First-principles data

As measured, unstrained Ga2S3 (Cc) has a highest zone-centre phonon of 407 cm⁻¹ (powder, Raman scattering).
Q: What does GGA-PBEsol give for Ga₂S₃ (gallium(III) sulfide) in Imm2 (+1% biaxial strain in the (001) plane) (remark: without LO-TO splitting)?
A: The highest Γ-point phonon frequency is 392 cm-1.

Q: What does HSE06+D3(BJ) give for Au₂BrI in P-42₁m (remark: doubtful: it relaxed to a cell whose proportions differ from the given one's by over 8%; without LO-TO splitting)?
A: The highest Γ-point phonon frequency is 239 cm-1.

Q: What does r2SCAN+D3(BJ) give for Rb₂SeO₂F₄ in I4/m (on the lattice of Rb2TeO2F4) (remark: doubtful; without LO-TO splitting)?
A: The highest Γ-point phonon frequency is 858 cm-1.

Q: What does GGA-PBEsol give for LaPtAs in I41md (-1.5% biaxial strain in the (110) plane) (remark: without LO-TO splitting)?
A: The highest Γ-point phonon frequency is 250 cm-1.

Q: What does HSE give for FePt₂Zn in P4/mmm (remark: without LO-TO splitting)?
A: The highest Γ-point phonon frequency is 242 cm-1.

Q: What does vdW-DF-C09 give for V₃In in Pm-3n (remark: without LO-TO splitting)?
A: The highest Γ-point phonon frequency is 252 cm-1.

Task: estimate the PET-OMAD-S (machine-learned potential) result for Ga₄S₄TeSe in Imm2 (remark: without LO-TO splitting).
Answer: highest Γ-point phonon frequency 376 cm-1

Q: What does GGA-PBEsol give for Pd₂Ni in I4/mmm (remark: without LO-TO splitting)?
A: The highest Γ-point phonon frequency is 239 cm-1.

Task: estimate the B3LYP result for In₃AlPAs₃ in Pmm2 (at 4 GPa) (remark: without LO-TO splitting).
Answer: highest Γ-point phonon frequency 392 cm-1

Q: What does GGA-PBEsol give for CdZn₂SSe₂ in Cm (remark: without LO-TO splitting)?
A: The highest Γ-point phonon frequency is 301 cm-1.

Task: estimate the SevenNet-0 (machine-learned potential) result for Ti₃Ir₂Pd in P4/mmm (remark: without LO-TO splitting).
Answer: highest Γ-point phonon frequency 245 cm-1

Q: What does GGA-PBEsol give for FrYSe₂ in R-3m (+1.6% uniaxial strain along [11-20]) (remark: without LO-TO splitting)?
A: The highest Γ-point phonon frequency is 198 cm-1.

As measured, BiSbSe2Te (alloy, R-3m) has a highest zone-centre phonon of 186.6 cm⁻¹ (5 K, Raman).
Task: estimate the r2SCAN+D3(BJ) result for BiSbSe2Te in P21/m (remark: without LO-TO splitting).
Answer: highest Γ-point phonon frequency 188 cm-1

Q: What does DFT-LDA give for LiSrSb in P4/nmm (remark: without LO-TO splitting)?
A: The highest Γ-point phonon frequency is 370 cm-1.

Q: What does GGA-PBEsol give for CdSnSe₂ in P4/mmm (remark: without LO-TO splitting)?
A: The highest Γ-point phonon frequency is 128 cm-1.

Q: What does HSE give for C49 TiSi2 in Cmcm (+3% uniaxial strain along [001]) (remark: without LO-TO splitting)?
A: The highest Γ-point phonon frequency is 451 cm-1.

As measured, Si0.5Ge0.5 (diamond-type random alloy, Fd-3m) has a highest zone-centre phonon of 490 cm⁻¹ (film, 300 K, Raman scattering).
Q: What does r²SCAN give for SiGe in Amm2 (remark: without LO-TO splitting)?
A: The highest Γ-point phonon frequency is 477 cm-1.

Q: What does MACE-MPA-0 (machine-learned potential) give for Ca3InO in Pm-3m (remark: without LO-TO splitting)?
A: The highest Γ-point phonon frequency is 250 cm-1.

Q: What does GGA-PBEsol give for NaInRuH6 in P312 (remark: without LO-TO splitting)?
A: The highest Γ-point phonon frequency is 1981 cm-1.

Q: What does r2SCAN+D3(BJ) give for 1T-titanium disulfide (-2% uniaxial strain along [11-20]) (remark: without LO-TO splitting)?
A: The highest Γ-point phonon frequency is 388 cm-1.

Task: estimate the GGA-PBEsol result for TiPd₃Si₈ in Pm-3m (remark: without LO-TO splitting).
Answer: highest Γ-point phonon frequency 379 cm-1

Task: estimate the PET-OMAD-S (machine-learned potential) result for NiGaSn in F-43m (remark: without LO-TO splitting).
Answer: highest Γ-point phonon frequency 202 cm-1

Q: What does GGA-PBEsol give for Ba₃P₂S₈ (barium orthothiophosphate) in R-3m (remark: without LO-TO splitting)?
A: The highest Γ-point phonon frequency is 561 cm-1.

Task: estimate the GGA-PBEsol result for Hf₂Ru₃Ni in R-3m (remark: without LO-TO splitting).
Answer: highest Γ-point phonon frequency 322 cm-1

Task: estimate the r²SCAN result for Ca₂Pd₃Al in R-3m (remark: without LO-TO splitting).
Answer: highest Γ-point phonon frequency 289 cm-1

As measured, MoSe2 (bilayer, P63/mmc) has a highest zone-centre phonon of 354 cm⁻¹ (few layers, 2 layers, 4 K, near-resonant Raman).
Task: estimate the rVV10 result for 3R-molybdenum diselenide in R3m (remark: without LO-TO splitting).
Answer: highest Γ-point phonon frequency 327 cm-1

Q: What does MACE-MPA-0 (machine-learned potential) give for VTiTaO6 in P42nm (remark: without LO-TO splitting)?
A: The highest Γ-point phonon frequency is 789 cm-1.

Task: estimate the r²SCAN result for Mg₅SeTe₄ in I-4m2 (-3% biaxial strain in the (001) plane, other dimensions held) (remark: without LO-TO splitting).
Answer: highest Γ-point phonon frequency 318 cm-1

Q: What does r2SCAN+rVV10 give for Sn₂STe₃ in P-3m1 (remark: without LO-TO splitting)?
A: The highest Γ-point phonon frequency is 267 cm-1.

Q: What does r²SCAN give for YInSe₂ in R3m (remark: without LO-TO splitting)?
A: The highest Γ-point phonon frequency is 197 cm-1.

Q: What does r²SCAN give for Ga3NAs2 in P3m1 (-1.2% biaxial strain in the (10-10) plane) (remark: without LO-TO splitting)?
A: The highest Γ-point phonon frequency is 591 cm-1.

Q: What does SevenNet-l3i5 (machine-learned potential) give for Nb₄B₂SnSb in P-6m2 (remark: without LO-TO splitting)?
A: The highest Γ-point phonon frequency is 517 cm-1.